According to HSEsol, tetragonal KCdSb (space group No. 129) has a calculated band gap of 0.32 eV.
At the r²SCAN level, tetragonal ZrCo2Ge2 (space group No. 139) shows a density of 8.19 g/cm³, a cohesive energy of 4.99 eV/atom and a states at Fermi level of 0.49 per eV per atom.
At the r²SCAN level, tetragonal LaAu5O8 (space group No. 82) shows a shear modulus of 30 GPa and a Young's modulus of 83 GPa.
At the r2SCANh level, orthorhombic Li4TiO4 (space group No. 42) shows a volume of 10.0 Å³/atom.
According to PBE, monoclinic BiCdO2Cl (space group No. 11) has a density of 6.20 g/cm³, an energy above competing phases of -44 meV/atom and a cohesive energy of 3.40 eV/atom.
As measured, MnSe (Fm-3m) has a formation enthalpy of -156 kJ/mol, or -0.811 eV per atom (give or take 0.054, at 298 K, by Knudsen effusion). At the r2SCAN+rVV10 level, trigonal MnSe (space group No. 164) shows a formation energy of -0.86 eV/atom.
At the r²SCAN level, rhombohedral Hf2ZrFe5 (space group No. 166) shows a volume of 15.1 Å³/atom.
At the r²SCAN level, orthorhombic Sr2Pd2Cd (space group No. 71) shows a volume of 25.5 Å³/atom.
According to r2SCAN+rVV10, rhombohedral ordered LaW0.5Mo0.5N3 (space group No. 146) has a formation energy of -1.23 eV/atom.
According to r2SCAN+rVV10, RbWMo2S3 (space group P21/m) has a shear modulus of 23 GPa and a Young's modulus of 59 GPa.
At the HSE06+D3 level, hexagonal BaPb2I3Cl3 (space group No. 174) shows a net magnetic moment of 0.00 μB/atom.
At the r2SCAN+rVV10 level, orthorhombic MoBr2Cl (space group No. 36) shows a largest atomic moment of 1.66 μB, a magnetisation of 0.00 T and a lead of parallel spins over the best other order of -218 meV per magnetic atom.
According to r2SCAN+D3, monoclinic MgF2·4H2O (space group No. 14) has a formation energy of -1.58 eV/atom.
At the r²SCAN level, hexagonal PdBeP (space group No. 189) shows a density of 6.23 g/cm³, an energy above competing phases of 433 meV/atom, a cohesive energy of 3.84 eV/atom and a states at Fermi level of 0.57 per eV per atom.
According to r2SCAN+rVV10, triclinic TlAlCrF7 (space group No. 2) (remark: the magnetic order is undecided) has a net magnetic moment of 0.30 μB/atom.
According to PET-OMat, in a cluster expansion on structures that the potential relaxed and DFT didn't, rhombohedral NdMgAg2 (space group No. 166) (pair: Mg Nd) has a disordering temperature by a learned potential's cluster expansion of 2478 K, a temperature of full disorder by a learned potential's cluster expansion of 2622 K, a share of antisites at 1000 K by a learned potential's cluster expansion of 0.2 % and an ordering energy by a learned potential's cluster expansion of 65 meV per atom.